DFT results

With revTPSS, we obtain for ZrTiFe2Ir2Si2 (P-4m2) a DOS within ~0.2 eV of E$_{F}$ of 0.480 states/eV per atom.
Calculations on Ge2 Mn1 Se4 (C2/m) (magnetic moments in a 120° spiral) with rev-vdW-DF2 yield a computed E$_{gap}$ of 0.00 eV.
With HSEsol, we obtain for Ba2 O9 Sr1 Ti1 Zr2 (P-3m1) a computed E$_{g}$ (direct) of 4.297 eV.
With HSE03, we obtain for Ga1 In1 Se2 Te2 Zn1 (C2) a computed E$_{gap}$ of 1.53 eV.
With r²SCAN, we obtain for Y4Po3Te (Pm-3m) a bulk modulus K of 59 GPa.
With rVV10, we obtain for C$_{50}$H$_{48}$N$_{6}$O$_{2}$ (P-1) a formation energy from the elements of -0.09 eV atom⁻¹.
Experimentally, In2 O3 (Ia-3) has a band gap of 2.72 eV (single crystal, indirect, optical absorption). Calculations on In2 O3 (C2/m) with r²SCAN yield a computed E$_{gap}$ of 1.51 eV.
With r²SCAN, we obtain for Cr1 Ga6 Zn6 (C2/m) a ⟨d⟩ from the Cr site to its 12 NNs of 2.705 angstrom.
With LDA, we obtain for Ruddlesden-Popper Ba2ZrO4 (I4/mmm) (+1% uniaxial strain along [001]) a strain energy of 0.866 meV atom⁻¹ and a uniaxial stress σ (positive in tension) of 1.796 GPa.
Calculations on Ag1 Pd7 (Fm-3m) with HSE06 yield a computed E$_{gap}$ of 0.00 eV.
Experimentally, unstrained O8 Sr3 V2 (R-3m) has a volume of 14.10 Å³/atom (diffraction). Calculations on O8 Sr3 V2 (C2) (-1.6% biaxial strain parallel to (001)) with PBEsol yield a volume per atom of 13.6 A^3/atom.
Calculations on Ga1 N2 Ni4 Zn1 (P-6m2) with OFR2 yield a computed E$_{gap}$ of 0.00 eV.
With r²SCAN, we obtain for NiCo3Ge3Si (R3) a DOS within ~0.2 eV of E$_{F}$ of 0.414 states/eV per atom.
Calculations on Mn4FePtNi4 (P4mm) (+1.6% biaxial strain in the (001) plane) with r²SCAN yield a DOS within ~0.2 eV of E$_{F}$ of 0.587 states/eV per atom, a spin polarization ratio near the Fermi energy of -53.68 % and a largest atomic spin magnetic moment of 3.743 μ_B.
Calculations on Ge3 O8 Sn1 (C2/m) (+2% axial strain in the [100] direction) with PET-OMAD-S+D3(BJ) (machine-learned potential) yield a volume per atom of 10.0 A^3/atom.
Calculations on SrNi2Ga2 (Fddd) with HSE06 yield a formation energy from the elements of -0.41 eV atom⁻¹.
With PBEsol, we obtain for Cu3 Mg1 (Pm-3m) (lattice fixed to that of Cu$_{3}$Ag) a bulk modulus K of 116 GPa.
Calculations on C26H12Cl4GaTe14 (P21/m) with PBEsol+D3(BJ) (remark: doubtful: the average over energy may be far from the value at the Fermi level itself, and can even change the other way) yield a DOS within ~0.4 eV of E$_{F}$ of 0.062 states/eV per atom.
Calculations on Cu7 La3 Pd2 (R-3m) with r²SCAN yield a ρ of 8.548 g/cm3, an average nearest-neighbor distance of 2.711 angstrom, a cell length a of 5.227 angstrom, a c of 26.46 angstrom and an average Cu-site bond length (first coordination sphere) of 2.639 angstrom.
With PET-OMat-S (machine-learned potential), we obtain for Ag2CuSnS4 (I-42m) an elastic constant C$_{44}$ of 24.34 GPa, a ν$_{H}$ of 0.368, a longitudinal wave velocity of the polycrystalline aggregate of 4.102 km/s, a polycrystalline shear wave velocity of 1.877 km/s and a Θ$_{D}$ (elastic) of 222.6 K.
With r²SCAN, we obtain for Fe1 La2 Sc1 Se6 (Fm-3m) (P = 2 GPa) a magnetization M of 0.10 μ_B/atom.
With MACE-MPA-0 (machine-learned potential), we obtain for Ge4 Se1 Te3 (Pm-3m) a volume per atom of 26.0 A^3/atom.
In the lab, ZnTe (P63mc) shows a band gap of 2.3 eV (nanostructure, micro-photoluminescence of single nanowires at room temperature). Calculations on wurtzite ZnTe (-1.6% biaxial strain parallel to (10-10)) with LDA yield a computed E$_{g}$ (direct) of 1.026 eV.
With AM05, we obtain for Mg1 Mn1 Pd2 (R-3m) a magnetization M of 0.00 μ_B/atom.